Crystal; Symmetry; Theory; Remark; Mean atomic volume [Å³ per atom]; lab value
Ta3Fe3Co5Sn; Cm; DFT (PBEsol); -; 13; -
orthorhombic Co2RhAg2Al5; Amm2; DFT (PBEsol); doubtful: a reported test of magnetic order or of stability may not show what is said of it; 14; -
tetragonal NbMoN; P4/nmm; DFT (PBEsol); -; 12; -
orthorhombic PtAg2Cu3; Pmmm; SevenNet-0 (machine-learned potential); -; 15; -
tetragonal Cs2N3Br; P4/mbm; hybrid DFT (HSE06); -; 29; -
tetragonal SrSnS2F; P4/nmm; r²SCAN+SOC; -; 21; -
monoclinic Cu2Zn3HgB2Se8; C2; MACE-MPA-0 (machine-learned potential); -; 21; -
hexagonal TaTi3Cu3; P6mm; DFT (r2SCAN); -; 15; -
orthorhombic Ag2CdSiS2Se2; Fmm2; PET-OMat-S (machine-learned potential); -; 25; -
PdAuCu2Sn2; Imma; PET-OMat-S (machine-learned potential); -; 18; -
orthorhombic Sc2Te3; Fddd; MACE-MPA-0 (machine-learned potential); -; 31; volume = 29.41 Å³/atom (298 K, diffraction)
Cd2Hg4Zn6Te3Se9; Fmm2; Stillinger-Weber (force field); -; 27; -
orthorhombic Ca2HfZr3Ir4; C222; DFT-LDA; -; 21; -
tetragonal TiMnTe8; P422; HISS; doubtful: it relaxed to a cell whose proportions differ from the given one's by over 8%; 30; -
monoclinic Na2LaSbTe3S; Pm; r²SCAN+D3(BJ)-ATM; -; 31; -
rhombohedral ThOHCl; R-3m; rVV10; -; 17; -
trigonal K2Pb2AsSb; P3m1; MACE-MPA-0 (machine-learned potential); -; 37; -
tetragonal Ba2Sr2SiGe; P-4m2; hybrid DFT (HSE06); -; 40; -
rhombohedral Pt2Cu3Al2; R3m; PET-OMAD-S (machine-learned potential); -; 14; -
orthorhombic LaY2RhPd2Sn3; Amm2; DFT (r2SCAN); -; 22; -
Zr2TaGe2; P4/mbm; PET-OMat-S (machine-learned potential); -; 19; -
tetragonal V2WPd12; I4/m; DFT (PBEsol); -; 14; -
ZnSnAsSb; I212121; vdW-DF2; -; 32; -
monoclinic Ga2Ge2O7; C2/m; DFT (r2SCAN); -; 11; -